First-principles data

We ran MACE-MPA-0 (machine-learned potential) on LuScO3 (space group #164) and found that its minimum optical phonon frequency ω_min at the Γ point (imaginary modes negative) is 68.91 cm⁻¹.
When ordered Sc0.5In0.5N (space group #141) is calculated with LDA (remark: doubtful: it includes the strain energy of another functional's geometry), the E_form is -1.2 eV/atom.
We ran PET-OMAD-S (machine-learned potential) on ordered Sn1.5Ge0.5C (space group #186) and found that its atomic volume is 19 Å3/atom.
We ran PBEsol on a sheet of GeSe (+0.5% biaxial strain in its plane) and found that its ΔE vs. the undeformed cell is 0.241 meV per atom and its mean in-plane stress (σxx + σyy)/2 (negative in compression) is 0.338 N/m.
When a sheet of ZnCl2 (on the lattice of NiCl2) is calculated with r2SCAN+rVV10, the EA is 2.7 eV.
When PbSi4C5 (space group R3m) is calculated with LDA, the atomic volume is 12 Å3/atom.
When Hf3ZrS5Se3 (space group Pm) (+4.5% uniaxial strain along [100], other dimensions held) is calculated with PBE+D3(BJ), the calculated Eg (direct) is 0.574 eV.
We ran PBE on Nb2TaBaO6 (space group #8) and found that its N(E) within ~0.2 eV of EF is 0.373 states/eV per atom.
When Fe3Sr2O5 (space group #10) is calculated with r2SCAN, the maximum local spin moment is 3.570 μB.
When a 2D sheet of BiSbSe3 is calculated with SCAN, the EA is 5.1 eV.
We ran PBEsol on Ni6FeMn (space group #123) ((110) in-plane biaxial strain of +3.6%, no out-of-plane cell relaxation) and found that its total magnetic moment per atom is 1.2 μB/atom.
We ran PBE on CrHfN2 (space group #187) and found that its N(E) within ~0.2 eV of EF is 0.469 states/eV per atom, its average Fermi velocity is 3.015 10⁵ m/s, its spin polarisation near the Fermi level is 33.85 % and its maximum local spin moment is 1.757 μB.
When AlGaIn2As4 (space group #25) is calculated with PBE (remark: without LO-TO splitting), the highest optical phonon frequency at Γ is 327 cm⁻¹.
We ran PET-OMAD-S (machine-learned potential) on stannite copper cadmium tin selenide (-0.8% (001) biaxial strain) and found that its atomic volume is 24 Å3/atom. Measurements on unstrained Cu2CdSnSe4 (I-42m) find a volume of 24.26 Å³/atom (diffraction).
We ran PBE+U on FeTiZnO4 (space group #91) and found that its atomic volume is 11 Å3/atom.
When GaTbAs (space group #187) is calculated with PBEsol, the total magnetic moment per atom is 1.9 μB/atom.
We ran LDA on NbRuN2 (space group #166) (same cell size and shape as CrNbN2) and found that its N(E) within ~0.2 eV of EF is 0.379 states/eV per atom and its average Fermi velocity is 5.568 10⁵ m/s.
We ran PBE on Cu3AgPt (space group #160) and found that its lattice constant a is 2.731 angstrom, its c is 32.52 angstrom, its ρ is 11.71 g/cc and its average nearest-neighbour interatomic distance is 2.628 angstrom.
We ran r2SCAN on Ti4WC5 (space group #166) and found that its calculated bandgap is 0.0 eV.
When Mo2TiWTe8 (space group #8) (+1.5% (100) biaxial strain) is calculated with LDA, the N(E) within ~0.4 eV of EF is 0.417 states/eV per atom.
When InCaLiF6 (space group #163) (same cell size and shape as LiCaGaF6) is calculated with PBE (remark: without LO-TO splitting), the highest optical phonon frequency at Γ is 542 cm⁻¹.
When Ga2Zr3 (space group #127) is calculated with PBEsol, the N(E) within ~0.2 eV of EF is 1.073 states/eV per atom.
When Zr2LaCsO6 (space group #38) is calculated with HSE06, the calculated Eg (direct) is 5.002 eV.
When SnGePbSiO8 (space group #44) is calculated with SevenNet-l3i5 (machine-learned potential), the incompressibility is 178 GPa.